| formula | symmetry | system | measured | functional | formation energy from the elements [eV/atom] |
|---|---|---|---|---|---|
| LiH2F3 | P3121, trigonal | - | - | PBE | -2.03 |
| Ga2Mn3O8 | C2/m, monoclinic | - | - | r2SCAN | -2.05 |
| NiCo3Hf2Si4 | P-4m2, tetragonal | - | - | r2SCAN | -0.71 |
| VPt3 | Pm-3m | no spin | VPt3 (I4/mmm): formation enthalpy = -110 kJ/mol (direct synthesis calorimetry at 1473 K) | PBE | -0.39 |
| CoThGe | Pnma, orthorhombic | - | - | r2SCAN | -0.56 |
| Be3Tc2B | P63/mmc, hexagonal | - | - | r2SCAN | -0.33 |
| Ta4C3O2 | R-3m, rhombohedral | - | - | r2SCAN+rVV10 | -1.37 |
| TlPbBrCl2 | Cmcm | - | - | r2SCAN+rVV10 | -1.23 |
| PdRb2O2 | Immm, orthorhombic | - | - | PBEsol | -1.01 |
| BeSrAsF | P4/nmm, tetragonal | - | - | r2SCAN | -2.09 |
| Rh2CoMg | Fm-3m, cubic | - | - | PBE | -0.12 |
| AlLiC | Pnma, orthorhombic | - | - | r2SCAN | -0.23 |
| YCaNaS3 | Imm2, orthorhombic | - | - | r2SCAN | -2.23 |
| Mg4MoO3N2 | P63/mmc | - | - | r2SCAN | -2.21 |
| Sr2BaCl6 | P-3m1, trigonal | - | - | r2SCAN | -2.88 |
| Rb3LiSb4O12 | R3 | - | - | r2SCAN | -1.75 |
| Ni2Lu7Te2 | Imm2, orthorhombic | - | - | r2SCAN | -0.70 |
| CuSO4 | C2/c | - | CuSO4 (chalcocyanite, Pnma): formation enthalpy = -771.4 kJ/mol, or -1.333 eV/atom (298.15 K) | r2SCAN | -1.21 |
| K3YIr2O9 | P-3m1 | - | - | r2SCAN | -1.67 |
| tetragonal lutetium oxyhydroxide | - | - | - | r2SCAN+D4 | -2.88 |
| Li2CoSiO4 | P21 | - | - | r2SCAN+U | -2.43 |
| Ag3K3F13 | P-1, triclinic | - | - | r2SCAN | -1.81 |
| MgO | F-43m | no spin | MgO (periclase, Fm-3m): formation enthalpy = -143.84 kcal/mol | r2SCAN | -2.85 |
| ZrSc2Si2 | P4/mbm, tetragonal | - | - | r2SCAN | -0.75 |
| IrBa3Si3N3 | P63/m, hexagonal | - | - | LDA | -0.60 |
| K2PtAs2 | Cmcm | - | - | PBE | -0.36 |
| FeVF6 | R-3 | - | - | r2SCAN+U | -2.91 |
| Pt2ScB | P6222, hexagonal | - | - | r2SCAN | -1.01 |
| Zn11Gd3 | Immm, orthorhombic | - | - | PBE | -0.34 |
| KBBr4 | Cmcm, orthorhombic | - | - | PBE | -0.95 |
| AlLaH6 | R-3m, rhombohedral | - | - | r2SCAN+rVV10 | -0.44 |
| 27R-silicon carbide | R3m, rhombohedral | - | SiC (cubic, beta, F-43m): formation enthalpy = -0.338 eV/atom (298.15 K) | r2SCAN | -0.30 |